First-principles data

- monoclinic Ga$_5$Ir$_2$ [C2/c], -3% strain along the [010] axis, no transverse cell relaxation: r2SCAN+SOC density of states within about 0.4 eV of the Fermi level 0.174 states/eV per atom
- triclinic C$_6$H$_{14}$Fe$_2$N$_4$O$_4$Se$_2$ [P-1]: HSE06+D3 (remark: doubtful) mean electron effective mass 8.44 electron masses
- cubic Zn$_5$Sr [F-43m], fixed SrAg$_5$ cell: DFT-LDA density of states within about 0.2 eV of the Fermi level 0.386 states/eV per atom
- monoclinic Ni$_5$Ti [C2/m]: vdW-DF-cx density of states within about 0.2 eV of the Fermi level 1.063 states/eV per atom
- hexagonal cadmium telluride, sheared by +1.5% between the [0001] and [11-20] axes: r²SCAN hole mass (harmonic mean over directions) 0.245 m_e, energy relative to the unstrained cell 0.296 meV/atom, shear stress 0.173 GPa [lab value: unstrained CdTe (zincblende, F-43m): hole mass 0.66 m_e]
- Sr10N4SeS3 [P1]: AM05 mean electron effective mass 0.27 electron masses
- Ti2Mn3Al [Cmmm]: GGA-PBEsol density of states within about 0.2 eV of the Fermi level 0.815 states/eV per atom, spin polarisation near the Fermi level -57.71 %, largest spin moment on one atom 1.477 μB
- tetragonal Ag$_2$Cu$_4$MoTi [P-4m2]: HISS net magnetic moment 0.77 μB per atom
- orthorhombic CuAgLi$_5$ [Imm2]: GGA-PBEsol formation energy -0.04 eV per atom
- tetragonal MnCu$_2$GeS$_4$ [I-42m], (001) plane strained biaxially by +2%, remaining dimensions unchanged: r²SCAN mean distance to the nearest neighbour 2.306 Å, shortest distance from Cu to its first shell of neighbours 2.324 Å, longest distance from Cu to its first shell of neighbours 2.324 Å
- delafossite AgInO2 [R-3m], +2.4% shear strain between [11-20] and [0001]: r2SCAN+rVV10 calculated smallest direct gap 1.454 eV [lab value: unstrained AgInO2 (3-layer polytype, R-3m): smallest direct gap 3.0 eV (powder, diffuse reflectance)]
- triclinic C$_8$H$_8$OS$_2$ [P-1]: r2SCAN+D3(BJ) formation energy -0.16 eV per atom